{"formula": "CdV2Cl6", "sg": "#12", "xc": "rVV10", "remark": "not the ground state", "formation energy per atom [eV per atom]": -1.33}
{"formula": "Mg3HgS4", "sg": "P-43m", "case": "at 3 GPa", "xc": "PET-MAD-S 1.6 (machine-learned potential)", "volume per atom [Å^3/atom]": 22.4}
{"formula": "NiRh4", "sg": "#87", "case": "under 2.5 GPa pressure", "xc": "DFT-HSE06", "volume per atom [Å^3/atom]": 12.8}
{"formula": "wurtzite BeO", "xc": "MACE-MPA-0 (machine-learned potential)", "total energy per atom referenced to the zinc-blende (B3) structure [meV atom⁻¹]": 11.08}
{"formula": "Na2SnO3", "sg": "C2/c", "experimental value": "Na2SnO3 (phase not stated): formation enthalpy = -276 kcal/mol (298 K)", "xc": "DFT (LDA)", "formation energy per atom [eV per atom]": -1.90}
{"formula": "Ti2Au", "sg": "I4/mmm", "xc": "DFT-r2SCAN", "volume per atom [Å^3/atom]": 17.0}
{"formula": "SiO2", "sg": "#14", "experimental value": "SiO2 (P3221): volume = 12.56 Å³/atom (diffraction)", "xc": "PET-OMat-S+D3(BJ) (machine-learned potential)", "volume per atom [Å^3/atom]": 13.7}
{"formula": "Al4InAs4Sb", "sg": "#44", "xc": "DFT-r2SCAN", "lowest Γ-point phonon frequency excluding acoustic modes (imaginary reported as negative) [cm^-1]": 54.60, "average lattice thermal conductivity at 300 K [W m⁻¹ K⁻¹]": 25.33, "mean phonon thermal conductivity κ_ph at 300 K, excluding phonon-isotope scattering [W m⁻¹ K⁻¹]": 25.52}
{"formula": "Ag2TiZrSi4", "sg": "#99", "xc": "DFT (LDA)", "volume per atom [Å^3/atom]": 15.5}
{"formula": "Zn3Hg2SSe4", "sg": "#160", "xc": "HISS", "calculated band gap [eV]": 1.28}
{"formula": "SrLiNaBr4", "sg": "#8", "case": "under 3 GPa pressure", "xc": "DFT-PBEsol", "calculated band gap [eV]": 4.12}
{"formula": "BiSb3S6", "sg": "#8", "xc": "rVV10", "CBM effective mass [m₀]": 0.23}
{"formula": "Ni6CuNb", "sg": "#65", "case": "under 8 GPa pressure", "xc": "DFT-PBEsol", "volume per atom [Å^3/atom]": 10.9}
{"formula": "Hg3BeS4", "sg": "#215", "xc": "rSCAN", "formation energy per atom [eV per atom]": -0.42}
{"formula": "Al3ScInSb5", "sg": "#44", "xc": "DFT-HSE06", "calculated band gap [eV]": 1.32}
{"formula": "Zn5Hg3S7Se", "sg": "#156", "xc": "DFT-r2SCAN", "lowest Γ-point phonon frequency excluding acoustic modes (imaginary reported as negative) [cm^-1]": 16.39, "lattice thermal conductivity κ_⊥ (normal to c) at 300 K [W m⁻¹ K⁻¹]": 1.615, "κ_L along the c axis at 300 K [W m⁻¹ K⁻¹]": 0.456, "mean phonon thermal conductivity κ_ph at 300 K, excluding phonon-isotope scattering [W m⁻¹ K⁻¹]": 1.255}
{"formula": "rutile SnO2", "sg": "P42/mnm", "case": "+2.4% uniaxial strain along [100]", "experimental value": "unstrained SnO2 (P42/mnm): volume = 11.92 Å³/atom (diffraction)", "xc": "DFT-r2SCAN", "volume per atom [Å^3/atom]": 12.2}
{"formula": "BiTa2K3O9", "sg": "#164", "xc": "HISS", "bulk modulus B_0 [GPa]": 200}
{"formula": "PbSnSi4C2Ge4", "sg": "#8", "xc": "DFT-HSE06", "remark": "doubtful: it includes the strain energy of another functional's geometry", "ΔH_mix relative to SnSi2CGe2 (P3m1) and PbSi2CGe2 (P3m1) [meV atom⁻¹]": -1.402}
{"formula": "cubic HfCaF6", "xc": "DFT-PBEsol", "volume per atom [Å^3/atom]": 19.1}
{"formula": "LiKTe", "sg": "#187", "experimental value": "LiKTe (P4/nmm): volume = 30.12 Å³/atom (diffraction)", "xc": "BLYP", "volume per atom [Å^3/atom]": 34.0}
{"formula": "K2MgI4", "sg": "I4/mmm", "xc": "DFT-r2SCAN", "remark": "without LO-TO splitting", "maximum zone-center phonon frequency (no LO-TO splitting) [cm^-1]": 178}
{"formula": "Cu2SrO2", "sg": "#141", "case": "-2% axial strain in the [001] direction", "xc": "DFT-r2SCAN", "lowest Γ-point phonon frequency excluding acoustic modes (imaginary reported as negative) [cm^-1]": 45.74, "average lattice thermal conductivity at 300 K [W m⁻¹ K⁻¹]": 1.978, "lattice thermal conductivity κ_⊥ (normal to c) at 300 K [W m⁻¹ K⁻¹]": 1.813, "κ_L along the c axis at 300 K [W m⁻¹ K⁻¹]": 2.307, "mean phonon thermal conductivity κ_ph at 300 K, excluding phonon-isotope scattering [W m⁻¹ K⁻¹]": 1.985}
{"formula": "Zn2PdLaCa", "sg": "#44", "case": "+1.2% isotropic strain within the (100) plane", "xc": "DFT-r2SCAN", "length of lattice vector a [Å]": 4.707, "b lattice parameter [Å]": 5.072, "c-axis lattice parameter [Å]": 9.556, "ρ [g/cc]": 6.058, "avg. NN distance r_NN [Å]": 2.775, "shortest bond length from La to its first coordination sphere [Å]": 3.063}
{"formula": "Ga2B2N2SbAs", "sg": "#8", "xc": "DFT-PBEsol", "electronic density of states near the Fermi level (within about 0.2 eV) [states/eV per atom]": 0.085}
{"formula": "In4PbP4Se", "sg": "#160", "xc": "DFT-r2SCAN", "volume per atom [Å^3/atom]": 28.0}
{"formula": "GaRbGeBr6", "sg": "#149", "xc": "DFT-PBEsol", "mean electronic dielectric constant ε_∞": 3.747, "n_∞ (orientational average)": 1.936}
{"formula": "KSePS", "sg": "#9", "xc": "DFT-HSE06", "formation energy per atom [eV per atom]": -0.69}
{"formula": "L10 AlMn", "case": "-1.6% isotropic strain within the (110) plane", "xc": "SCAN", "net magnetization [μ_B/atom]": 1.31}
{"formula": "SnZn3S4", "sg": "#121", "xc": "DFT-PBEsol", "volume per atom [Å^3/atom]": 22.1}
{"formula": "NiCaPN", "sg": "#129", "xc": "DFT-r2SCAN", "volume per atom [Å^3/atom]": 13.4}
{"formula": "Mg3Zn2Se2Te3", "sg": "R3m", "case": "+3% biaxial strain in the (10-10) plane", "xc": "DFT-r2SCAN", "energy difference ΔE with respect to the unstrained lattice [meV atom⁻¹]": 12.33, "direction-averaged in-plane stress σ_ip (positive for tension) [GPa]": 2.236}